{"compound": "GaNbO₄", "space_group": "#12", "method": "r2SCAN+rVV10", "volume [Å³ per atom]": 12.4, "observed": "GaNbO4 (C2): volume = 12.59 Å³/atom (diffraction)"}
{"compound": "SrMgS₂O₈", "space_group": "#164", "system": "in the CaMgS₂O₈ lattice", "method": "DFT-LDA", "calculated smallest direct gap [eV]": 6.014}
{"compound": "W₂CuAl", "space_group": "#47", "system": "in the Ti₂CuAl lattice", "method": "DFT-LDA", "density of states within about 0.2 eV of the Fermi level [states/eV per atom]": 0.616, "mean Fermi velocity [10⁵ m/s]": 4.710}
{"compound": "InSiCN", "space_group": "#156", "method": "PET-OMat-S (machine-learned potential)", "shear modulus (Hill average) [GPa]": 106.3, "Young's modulus (Hill average) [GPa]": 260.1, "elastic constant C11 [GPa]": 290.8, "elastic constant C12 [GPa]": 82.81, "elastic constant C13 [GPa]": 66.76, "elastic constant C33 [GPa]": 405.5}